With r2SCAN, we obtain for cubic Laves phase Ni₂Pr a spin polarisation of the current, negative for the minority spin of 0.00 %, a lowest plasma frequency of any direction of 3.43 eV, a highest plasma frequency of any direction of 3.43 eV, a resistivity times mean free path of 18.7 10⁻¹⁶ Ω m², a resistivity times mean free path, along the best axis of 18.7 10⁻¹⁶ Ω m² and a resistivity times mean free path, along the worst axis of 18.7 10⁻¹⁶ Ω m². With r2SCAN+rVV10, we obtain for Co₂NiCaO₆ [R3̄] (temperature: 300) a lattice thermal conductivity in its best direction at 300 K by the Boltzmann equation in r2SCAN of 47.39 W/(m K), a mean lattice thermal conductivity with one isotope of each element at 300 K by the Boltzmann equation in r2SCAN of 35.56 W/(m K), a share of the heat-carrying phonons' scattering that is by four-phonon collisions at 300 K by the Boltzmann equation in r2SCAN of 4.3 %, a free path beyond which half of the heat is carried at 300 K by the Boltzmann equation in r2SCAN of 47.9 nm, a lattice thermal conductivity along a at 300 K by the Boltzmann equation in r2SCAN of 47.39 W/(m K) and a lattice thermal conductivity along b at 300 K by the Boltzmann equation in r2SCAN of 47.39 W/(m K). With r2SCAN0, of the electrons alone, at long wavelengths, we obtain for Ca9Hg11O20 [P-1] a refractive index of 1.714 and a birefringence of 0.067. With r2SCAN, we obtain for the Ru₄Zr₂ScEr(102) surface [P4/mmm] a surface energy of 2.34 J/m2. With r2SCAN, we obtain for ZnTe₂ [Pa3̄] a density of 6.54 g/cm³ and a cohesive energy of 2.23 eV/atom. Calculations on the (11-22) surface of C40 TaSi2 [P6422] with r2SCAN yield a work function of 4.56 eV. In experiments on TaSi2 (P6222), the work function is 4.71 eV (298 K). With r2SCAN, we obtain for hexagonal Mn₅Si₃ a net moment of 1.75 μB/atom. Calculations on Au2InSb [Pm] with r2SCAN yield a shear modulus of 21 GPa and a Young's modulus of 58 GPa. Calculations on PdCuSe₂Cl [Pnma] with HSE06 yield a calculated least direct gap of 1.48 eV. Calculations on the (101) surface of CsTlP2S6 [Imm2] with r2SCAN yield a surface energy of 0.09 J/m2. Calculations on Fe₄Co₂TeSe₅ [Pm] (element: Fe) with r2SCAN, calibrated yield an isomer shift of ⁵⁷Fe of 0.46 mm/s. With r2SCAN, we obtain for the V₂Ca₂O₇(001) surface [P1̄] a surface energy of 0.56 J/m2. Calculations on layered CoLiO₂ [R3̄m] with r2SCAN yield a volume of 7.9 Å³/atom. Measurements on it find a volume of 8.04 Å³/atom (298 K, diffraction). With HSE06, we obtain for SnGe2Te3 [Cm] a calculated least direct gap of 0.67 eV. Calculations on AlCoO₃ [R3c] (temperature: 300) with r2SCAN yield a lattice thermal conductivity in its best direction at 300 K by the Boltzmann equation in r2SCAN of 68.46 W/(m K), a mean lattice thermal conductivity with one isotope of each element at 300 K by the Boltzmann equation in r2SCAN of 60.42 W/(m K), a share of the heat-carrying phonons' scattering that is by four-phonon collisions at 300 K by the Boltzmann equation in r2SCAN of 1.6 %, a free path beyond which half of the heat is carried at 300 K by the Boltzmann equation in r2SCAN of 115.5 nm, a lattice thermal conductivity along a at 300 K by the Boltzmann equation in r2SCAN of 56.30 W/(m K) and a lattice thermal conductivity along b at 300 K by the Boltzmann equation in r2SCAN of 56.30 W/(m K). With r2SCAN+U, we obtain for TiCaO₃ [R3̄] a density of 3.72 g/cm³ and an energy above competing phases of 46 meV/atom. In experiments on TiCaO3 (orthorhombic phase II, Pnma), the density is 4.1 g/cm³ (298 K).